Computed values

- rhombohedral MnTe2 [R-3m, #166]: r²SCAN+rVV10 cell volume per atom 28.9 Å³ per atom [expt.: MnTe2 (Pa-3): volume = 27.89 Å³/atom (diffraction)]
- hexagonal KBeSi [P-6m2, #187]: DFT (r2SCAN) net magnetic moment μ 0.12 Bohr magnetons per atom
- monoclinic Li3Ni3MnO8 [C2/m, #12]: DFT (r2SCAN) (remark: the magnetic order is undecided) maximum atomic magnetic moment μ_max 2.52 μB, Js 0.00 T, magnitude of the spin polarisation of the Fermi-level density of states 100 %, energy change from FM to the most stable non-FM ordering -3 meV per magnetic atom
- cubic CsMgF3 [Pm-3m, #221]: r²SCAN0 theoretical smallest valence-to-conduction band separation at the same k-point 10.59 eV, ρ 4.91 g/cc, signed distance to the hull of all other phases (positive above) 54 meV per atom
- α-AgGaO2 [R-3m, #166]: hybrid DFT (HSE06) bulk modulus calculated with the HSE06 hybrid functional 156 GPa, elastic shear modulus μ at the HSE06 level 49 GPa, Young's modulus calculated with HSE06 132 GPa [expt.: bulk modulus = 169 GPa (3-layer polytype, powder, synchrotron XRD to 9.7 GPa)]
- cubic ZrPdCuIn [F-43m, #216]: DFT (r2SCAN) net magnetic moment μ 0.00 Bohr magnetons per atom
- rhombohedral FeCrF6 [R-3, #148]: DFT (r2SCAN) maximum atomic magnetic moment μ_max 4.01 μB, Js 0.24 T, energy change from FM to the most stable non-FM ordering -61 meV per magnetic atom
- hexagonal LaZrSbO6 [P6322, #182]: DFT (r2SCAN) formation energy -2.91 eV per atom
- cubic ThVF6 [Fm-3m, #225]: r²SCAN+U ρ 4.11 g/cc, signed distance to the hull of all other phases (positive above) 89 meV per atom
- monoclinic MnCrS2 [P2, #3]: DFT (r2SCAN) cell volume per atom 16.4 Å³ per atom
- monoclinic NbSeBr2 [C2/m, #12]: r²SCAN+rVV10 cell volume per atom 27.8 Å³ per atom
- hexagonal VMoN2 [P63/mmc, #194]: DFT (r2SCAN) theoretical band-gap energy 0.00 eV
- orthorhombic Ti3Mn4Os2Si3 [Imm2, #44]: DFT (PBE) ρ 9.01 g/cc, signed distance to the hull of all other phases (positive above) 64 meV per atom, cohesive energy (E_coh) 5.69 eV per atom, DOS(EF) 0.63 per eV per atom
- tetragonal BaCu2P2 [I4/mmm, #139]: DFT (r2SCAN) formation energy -0.64 eV per atom
- Cs2CaCl4 [Cmcm]: DD-r²SCANH with spin-orbit coupling theoretical band-gap energy 8.20 eV
- Li3MnFe2F12 [I41md]: hybrid DFT (HSE06) net magnetic moment μ 0.00 Bohr magnetons per atom